Calculated properties

Compound & Symmetry & System & expt. & Method & Remark & Result \\
\hline
Nb$_{3}$V$_{3}$As$_{2}$ & R32 & - & - & SevenNet-l3i5 (machine-learned potential) & without LO-TO splitting & highest zone-center phonon frequency 266 cm⁻¹ \\
WC-type hafnium nitride & - & - & HfN (B1, Fm-3m): Debye temperature 421 K (calorimetric, computed per mole of metal atoms only, low-temperature specific heat) & RPBE & - & longitudinal speed of sound in a polycrystal 5.593 km/s; transverse speed of sound in a polycrystal 3.195 km/s; elastic Debye temperature 457.4 K \\
ZrNbCN & R3m & biaxially strained by +2% in the (0001) plane & - & MS2 & - & density of states within about 0.2 eV of the Fermi level 0.338 states/eV per atom; mean Fermi velocity 6.674 10⁵ m/s \\
SrCaCu$_{2}$O$_{4}$ & P4/mmm & - & - & DFT-PBEsol & - & formation energy -1.83 eV per atom \\
barium indate (Ba$_{2}$In$_{2}$O$_{5}$) & Ima2 & [001] axis strained uniaxially by +1.5% & - & DFT-PBE & - & energy relative to the unstrained cell 1.255 meV/atom; uniaxial stress, positive in tension 1.623 GPa \\
SnGeBi$_{2}$Te$_{5}$ & R3m & biaxially strained by +1.2% in the (0001) plane & - & rev-vdW-DF2 & - & energy relative to the unstrained cell 1.791 meV/atom; mean in-plane stress, positive in tension 0.744 GPa \\
Ru3Ir & Imm2 & -1.6% biaxial strain in the (100) plane & - & CHGNet 0.3.0 (machine-learned potential) & - & energy relative to the unstrained cell 7.213 meV/atom; mean in-plane stress, positive in tension -5.576 GPa \\
Hg$_{2}$AsCl & P3m1 & - & - & PBE+D3(BJ) & - & calculated band gap 0.00 eV \\
Ca$_{6}$PSbCl$_{6}$ & P4/mmm & - & - & PET-OMAD-S (machine-learned potential) & - & formation energy -1.98 eV per atom \\
BaScSiH & P$\bar{6}$m2 & - & - & PET-OMat-S (machine-learned potential) & - & shear modulus (Hill average) 25.79 GPa; Young's modulus (Hill average) 64.94 GPa; Poisson's ratio (Hill average) 0.259; longitudinal speed of sound in a polycrystal 4.533 km/s; transverse speed of sound in a polycrystal 2.584 km/s; elastic Debye temperature 301.9 K \\
wurtzite boron nitride & - & biaxially strained by -1.2% in the (0001) plane & unstrained BN (F-43m): volume 5.91 Å³/atom (diffraction) & PBE+D4 & - & volume 5.8 Å³ per atom \\
ordered Cs₀.₅Na₀.₅Cl & R3̄m, #166 & - & - & DFT-r2SCAN & - & hole mass (harmonic mean over directions) 1.355 m_e \\
GeSi2 & P-3m1 & +1.2% biaxial strain in the (0001) plane & - & MACE-MPA-0 (machine-learned potential) & - & volume 21.7 Å³ per atom \\
LiFeRhF$_{6}$ & P4$_{2}$nm & - & - & PBE+U & - & formation energy -2.44 eV per atom \\
Cd$_{5}$ZnSSe$_{5}$ & Pm & +3.6% [010] uniaxial strain, lateral dimensions fixed & - & DFT-PBE & doubtful & energy relative to the unstrained cell 6.969 meV/atom \\
copper aluminum oxide (CuAlO$_{2}$) & I$\bar{4}$2d & - & - & PBE+D3(BJ) & - & calculated band gap 0.00 eV \\